DFT results

r2SCAN+SOC run on NbPdGe (space group I4mm) finished: electronic DOS in a window of about ±0.2 eV centered on the Fermi energy = 0.657 states/eV per atom, mean Fermi speed = 3.519 10⁵ m/s
r2SCAN+SOC run on A15 V3Pt (space group Pm-3n), +0.75% uniaxial strain along [110] finished: electronic DOS in a window of about ±0.2 eV centered on the Fermi energy = 1.313 states/eV per atom, strain energy Es = 0.633 meV per atom, uniaxial stress (tension positive) = 1.984 GPa
r2SCAN+SOC run on TaV3 (space group Fm-3m) finished: electronic DOS in a window of about ±0.2 eV centered on the Fermi energy = 1.657 states/eV per atom, mean Fermi speed = 3.796 10⁵ m/s
r2SCAN+rVV10 run on Ti2W3 (space group R-3m), +3% isotropic strain within the (0001) plane finished: electronic DOS in a window of about ±0.2 eV centered on the Fermi energy = 1.092 states/eV per atom
r²SCAN run on RbF2 (space group I4/mmm), on the lattice of CsF2 finished: electronic DOS in a window of about ±0.2 eV centered on the Fermi energy = 1.335 states/eV per atom, mean Fermi speed = 1.358 10⁵ m/s
optPBE-vdW run on ordered SnS1.5Te0.5 (space group Pm), in the W2S3Te lattice finished: electronic DOS in a window of about ±0.2 eV centered on the Fermi energy = 0.416 states/eV per atom
r²SCAN run on beta-tungsten monoboride, +2.4% uniaxial deformation along [010], cell otherwise fixed finished: electronic DOS in a window of about ±0.2 eV centered on the Fermi energy = 0.397 states/eV per atom, mean Fermi speed = 6.753 10⁵ m/s, strain energy Es = 9.558 meV per atom, uniaxial stress (tension positive) = 11.79 GPa
HISS+SOC run on Ta3WMo2 (space group P4/mmm) finished: electronic DOS in a window of about ±0.2 eV centered on the Fermi energy = 0.589 states/eV per atom
PBEsol+SOC run on Ag3Au3O4 (space group R-3m) finished: electronic DOS in a window of about ±0.2 eV centered on the Fermi energy = 0.705 states/eV per atom
TM run on MnP-type PdSn (remark: doubtful: the cell isn't fully relaxed) finished: electronic DOS in a window of about ±0.2 eV centered on the Fermi energy = 0.235 states/eV per atom
AM05 run on hexagonal MnCoGe (space group P63/mmc), +0.8% isotropic strain within the (10-10) plane finished: electronic DOS in a window of about ±0.2 eV centered on the Fermi energy = 0.857 states/eV per atom, spin polarization ratio near the Fermi energy = -32.92 %, highest spin moment of any atom = 2.937 μ_B; vs measured: MnCoGe (hexagonal Ni2In-type, P63/mmc): ordered moment 2.4 μB (for Mn, NMR)
SOGGA run on Au2ZnGe (space group Fm-3m) finished: electronic DOS in a window of about ±0.2 eV centered on the Fermi energy = 0.469 states/eV per atom, mean Fermi speed = 8.323 10⁵ m/s, isotropically averaged Drude plasma energy = 7.905 eV, orientation-averaged ρλ product = 7.434 10⁻¹⁶ Ω m²
HISS run on V2NbMoSi4 (space group Pmm2) finished: electronic DOS in a window of about ±0.2 eV centered on the Fermi energy = 0.328 states/eV per atom
rSCAN run on ZrWV2 (space group Fm-3m) finished: electronic DOS in a window of about ±0.2 eV centered on the Fermi energy = 1.566 states/eV per atom, mean Fermi speed = 3.870 10⁵ m/s
TPSS run on Hf2ZrN2 (space group R3m) finished: electronic DOS in a window of about ±0.2 eV centered on the Fermi energy = 0.694 states/eV per atom
r2SCAN+SOC run on ZrOsGa (space group P-62m) finished: electronic DOS in a window of about ±0.2 eV centered on the Fermi energy = 0.235 states/eV per atom
HSE run on LaPdGa2Si (space group I4mm) finished: electronic DOS in a window of about ±0.2 eV centered on the Fermi energy = 0.243 states/eV per atom, polycrystalline shear modulus in the Voigt-Reuss-Hill approximation = 48.65 GPa, Hill Young's modulus EH = 124.8 GPa, elastic modulus C11 = 144.5 GPa, elastic modulus C12 = 65.55 GPa, elastic modulus C13 = 73.06 GPa
HSE run on Nb5Fe (space group P4/mmm), +1.6% biaxial strain in the (001) plane finished: electronic DOS in a window of about ±0.2 eV centered on the Fermi energy = 0.867 states/eV per atom, spin polarization ratio near the Fermi energy = 3.54 %, highest spin moment of any atom = 2.922 μ_B, strain energy Es = 6.339 meV per atom, average in-plane stress (tensile positive) = 3.439 GPa
HSEsol run on RhPt2Sn (space group P4/mmm) finished: electronic DOS in a window of about ±0.2 eV centered on the Fermi energy = 0.477 states/eV per atom, mean Fermi speed = 3.691 10⁵ m/s
SCAN run on τ-manganese aluminum finished: electronic DOS in a window of about ±0.2 eV centered on the Fermi energy = 0.512 states/eV per atom, mean Fermi speed = 5.247 10⁵ m/s, spin polarization ratio near the Fermi energy = -47.64 %, highest spin moment of any atom = 2.778 μ_B; vs measured: MnAl (τ, P4/mmm): ordered moment 1.94 μB (for Mn)
HSE run on Pt4Sn (space group I4/m) finished: electronic DOS in a window of about ±0.2 eV centered on the Fermi energy = 0.466 states/eV per atom
GGA-PBEsol run on Cd2Ni3Si (space group R-3m), in the Mg2Ni3Si lattice finished: electronic DOS in a window of about ±0.2 eV centered on the Fermi energy = 0.398 states/eV per atom
r2SCAN+rVV10 run on Sn3Se4Te2 (space group P3m1) finished: electronic DOS in a window of about ±0.2 eV centered on the Fermi energy = 0.164 states/eV per atom
vdW-DF3-opt1 run on TaSc2Ru3 (space group P4/mmm), on the lattice of TaTi2Ru3 finished: electronic DOS in a window of about ±0.2 eV centered on the Fermi energy = 0.291 states/eV per atom